Computed values

| Compound | Symmetry | System | experimental value | Theory | Volume per atom [A^3/atom] |
|---|---|---|---|---|---|
| CdHgSe2 | P3m1 | -1.2% uniaxial strain along [1-100] | - | Stillinger-Weber (force field) | 27.8 |
| NaKNbSe2 | P3m1 | - | - | PBE | 26.9 |
| LaAu₂ | No. 74 | - | - | TPSS | 23.6 |
| Hf₂TiWSi₈ | No. 21 | - | - | PET-OMAD-S (machine-learned potential) | 14.6 |
| C15 ZrZn₂ | No. 227 | at 2.5 GPa | ZrZn2 (Fd-3m) at ambient pressure: volume = 16.86 Å³/atom (diffraction) | optB88-vdW | 16.1 |
| Al3As2Sb | I-4m2 | +1.5% uniaxial strain along [001] | - | AM05 | 25.2 |
| PtNiSi₂ | No. 31 | - | - | PBE | 13.9 |
| Ga4InN5 | R-3m | +0.5% biaxial strain in the (0001) plane | - | PET-OMat-S (machine-learned potential) | 10.5 |
| MgCdSn₂O₆ | No. 31 | -0.75% biaxial strain in the (001) plane | - | PBEsol | 11.5 |
| Co₂Pt₃Si₁₀ | No. 139 | - | - | r²SCAN+rVV10 | 14.4 |
| B1 CdO | - | - | volume = 12.94 Å³/atom (diffraction) | r2SCAN | 13.2 |
| MnCo₄Ni₃ | No. 115 | - | - | MEAM (force field) | 11.2 |
| Zn₂CrGe₂ | No. 44 | - | - | PBEsol | 16.1 |
| Sr2GaPN4 | P4mm | - | - | PBEsol | 13.2 |
| CsSnBrI₂ perovskite | No. 123 | -0.75% biaxial strain in the (001) plane | - | PET-OMAD-S (machine-learned potential) | 42.6 |
| cubic perovskite PbZrO₃ | - | - | PbZrO3 (Pbam): volume = 14.27 Å³/atom (100 K, diffraction) | r2SCAN | 14.4 |
| HgAlO₂ | No. 166 | - | - | PBEsol | 11.6 |
| YB₃O₆ | No. 72 | +1.2% biaxial strain in the (100) plane | - | PBEsol | 9.9 |
| Te | No. 221 | at 4.5 GPa | Te (P3121) at ambient pressure: volume = 33.94 Å³/atom (diffraction) | PBEsol | 29.3 |
| Li₂VCrO₄ | No. 12 | +1.5% uniaxial strain along [001] | - | PBE | 8.9 |
| ZrTi₄Nb₃N₈ | No. 160 | at 5 GPa | - | r2SCAN | 10.1 |
| MnCoB₄ | No. 25 | - | - | PBEsol | 7.6 |
| Re₃Ir | No. 139 | +2% biaxial strain in the (001) plane | - | MACE-MPA-0 (machine-learned potential) | 15.2 |
| FePtPdNi | No. 47 | - | - | PBEsol | 13.1 |